DFT results

compound  symmetry  case  measured  theory  remark  result
YCo5  P6/mmm  +2.25% shear strain between [11-20] and [1-100]  -  DFT (PBEsol)  -  mean distance to the nearest neighbour 2.451 Å; shortest distance from Co to its first shell of neighbours 2.375 Å; longest distance from Co to its first shell of neighbours 2.438 Å
C7H5As  Pc  -  -  optB88-vdW  doubtful  hole mass (harmonic mean over directions) 2.120 m_e
Fe2NiB3  R32  on the lattice of Fe2RuB3  -  r2SCAN meta-GGA  -  elastic constant C13 162.2 GPa; elastic constant C33 274.9 GPa; elastic constant C44 162.2 GPa; largest spin moment on one atom 1.391 μB; Poisson's ratio (Hill average) 0.314; longitudinal speed of sound in a polycrystal 6.544 km/s
Ni9InSn2  P-6m2  -  -  DFT (PBEsol)  -  volume 13.6 Å³/atom
Li2MgNi3H9  P-3m1  +3% biaxial strain in the (0001) plane, other dimensions held  -  PET-OMat-S (machine-learned potential)  -  energy relative to the unstrained cell 8.342 meV/atom; mean in-plane stress, positive in tension 5.927 GPa
C14H8ClNO2  P212121  -  a = 6.819, b = 7.706, c = 21.749 Å (294 K, diffraction, on the paper's own axes)  r2SCAN+D3(BJ)  doubtful: two programs disagree under rVV10  lattice constant b 7.393 Å
HfSn2SSe5  P3m1  -1.5% uniaxial strain along [1-100]  -  HSE06+D3  -  computed smallest direct gap 1.699 eV; hole mass (harmonic mean over directions) 0.472 m_e; energy relative to the unstrained cell 1.714 meV/atom; uniaxial stress, positive in tension -1.706 GPa
Sr2Ag2PSb  P-6m2  at 0.5 GPa  -  DFT-LDA  -  density of states within about 0.2 eV of the Fermi level 0.040 states/eV per atom
Pd8Cu  I4/mmm  -  -  HSE06 hybrid DFT  -  energy of formation -0.07 eV/atom
uranium(VI) oxide (UO3)  P2_12_12_1  +5.4% shear strain between [100] and [010]  -  DFT (PBEsol)  -  lowest optical phonon at the zone centre (negative if imaginary) 63.62 cm⁻¹; mean electronic relative permittivity 6.779; long-wavelength refractive index (mean over directions) 2.604
Fe7Ni2  P-31m  -  -  DFT (PBEsol)  doubtful: the cell isn't fully relaxed  density of states within about 0.2 eV of the Fermi level 1.532 states/eV per atom; spin polarisation near the Fermi level 8.98 %; largest spin moment on one atom 1.926 μB
Rb2TeO2F4  I4/m  -  -  DD-r2SCANH  -  computed smallest direct gap 8.746 eV; median energy of the optical transitions 19.06 eV
W2MoTe6  P-6m2  -  -  PBEsol+DMFT  -  largest lasting moment of a d shell in the paramagnet 0.000 μB; largest instantaneous moment of a d shell 1.787 μB
SrFeCr2O8  P-3m1  +2% uniaxial strain along [11-20]  -  DFT (PBEsol)  -  net moment 0.33 μB/atom
C3H6N8  P-1  -  -  r2SCAN+D3(BJ)  doubtful  mean electron mass 4.12 m_e
Pd5Si3  Cmmm  -  -  r2SCAN-L  -  density of states within about 0.2 eV of the Fermi level 0.395 states/eV per atom